First-principles data

Q: What does DFT (r2SCAN) give for CaPt3Si2 in C2/m?
A: The magnetization M is 0.00 Bohr magnetons per atom.

Q: What does DFT (r2SCAN) give for Li₃TlF₆ in R3?
A: The ΔE_f is -2.69 eV/atom.

Q: What does DFT (r2SCAN) give for Sr₄Pt₄GeP₃ in R3?
A: The ρ_ph(300 K) along the best-conducting direction (r2SCAN) is 211.96 μΩ cm, the r2SCAN electrical resistivity anisotropy ratio (max/min) is 1.26, the ρ_ph(77 K) from Ziman's formula with r2SCAN is 36.57 μΩ cm, the temperature coefficient of the phonon-limited resistivity at 300 K in r2SCAN is 0.365 % per K, the τ_Drude (300 K, r2SCAN) is 5.2 fs and the ħω_p (r²SCAN) is 2.04 eV.

Task: estimate the hybrid DFT (HSE06) result for Na₂HPO₄ in Pmn2₁.
Answer: theoretical E_gap 6.19 eV

Q: What does DFT (r2SCAN) give for Li6BeO4 in P63mc?
A: The theoretical E_gap is 5.78 eV.

Task: estimate the DFT (r2SCAN) result for Ge₅Te₄Se in R3m (temperature: 300, doping: 20).
Answer: inertial (conductivity) effective mass at 300 K with 10²⁰ electrons/cm³ 0.22 m₀, n-type N_v*K* at 300 K and a carrier density of 10²⁰ cm⁻³ 5.6, (S²σ)_max for electron doping along the highest-PF axis (CRTA, τ = 10 fs, T = 300 K) 16.3 μW/(cm K²), hole m*_cond at p = 10²⁰ cm⁻³ and 300 K 0.46 m₀, p-type Fermi surface complexity factor N_v*K* at 10²⁰ cm⁻³ and 300 K 1.8 and p-type PF_max (best axis, 300 K, τ = 10 fs) 8.7 μW/(cm K²)

Q: What does r2SCAN+rVV10 give for TlY₂Te₆ in I4/mmm?
A: The magnetization M is 0.00 Bohr magnetons per atom.

Q: What does r2SCAN+rVV10 give for Rb₂LuInF₆ in R-3?
A: The atomic volume is 19.6 Å^3/atom.

Task: estimate the DFT (r2SCAN) result for ZrCuSi in P6₃/mmc.
Answer: magnetization M 0.00 Bohr magnetons per atom

Q: What does linear response in r2SCAN give for L10 MgIn?
A: The electron-phonon mass enhancement parameter λ is 0.49.

Q: What does DFT (r2SCAN) give for Zr2TcIr in Fm-3m?
A: The r2SCAN logarithmically averaged phonon energy ħω_log is 20.4 meV and the product λ⟨ω²⟩ of EPC constant and mean square phonon frequency is 66 meV².

Task: estimate the DFT (r2SCAN) result for Ti2Ta2CuGe in F222.
Answer: magnetization M 0.00 Bohr magnetons per atom

Q: What does vdW-DF-cx give for Li₂GeTeO₆ in R3?
A: The ΔE_f is -1.69 eV/atom.

Task: estimate the DFT (r2SCAN) result for KYTe₂ in R-3m.
Answer: m*_DOS,h 1.115 m₀, separation ΔE between the top valence band and the next lower band at the hole band edge 0.00 eV and N_v*K* (electrons) 4.6

Task: estimate the r2SCAN+rVV10 result for TaO₂F in Cc.
Answer: theoretical E_gap 3.62 eV
Experimentally, TaO2F (perovskite-type with empty A site, Pm-3m) has a band gap of 4.1 eV (powder, diffuse reflectance).

Q: What does r2SCAN+rVV10 give for Fe₂NbIn in Fm-3m?
A: The crystal density is 8.80 g cm⁻³, the energy relative to the most stable decomposition products is 83 meV atom⁻¹, the cohesive energy is 4.80 eV/atom and the total DOS at the Fermi energy is 0.36 per eV per atom.

Task: estimate the DFT (r2SCAN) result for LiZnP in P6₃mc.
Answer: atomic volume 15.0 Å^3/atom
Experimentally, LiZnP (F-43m) has a volume of 16.08 Å³/atom (diffraction).

Task: estimate the DFT (r2SCAN) result for RhVO₄ in Cmcm.
Answer: crystal density 5.02 g cm⁻³, energy relative to the most stable decomposition products -41 meV atom⁻¹ and cohesive energy 5.44 eV/atom

Q: What does r2SCAN+rVV10 give for Rb₂(NO₂)Cl in Amm2?
A: The ΔE_f is -1.43 eV/atom.

Task: estimate the DFT (r2SCAN) result for RbKAu₂ in R-3m.
Answer: theoretical E_gap 2.48 eV

Q: What does DFT (r2SCAN) give for Na₃AsS₄ in Pmn2₁?
A: The theoretical E_gap is 2.24 eV.

Q: What does DFT (r2SCAN) give for MgPtSn in P6₃mc?
A: The atomic volume is 20.0 Å^3/atom.

Q: What does r2SCAN, averaged at 300 K give for InGaS₂ in P-1?
A: The avg. m_h* is 0.43 m₀.

Q: What does DFT (r2SCAN) give for Mg₂TiO₄ in Imma?
A: The atomic volume is 10.7 Å^3/atom.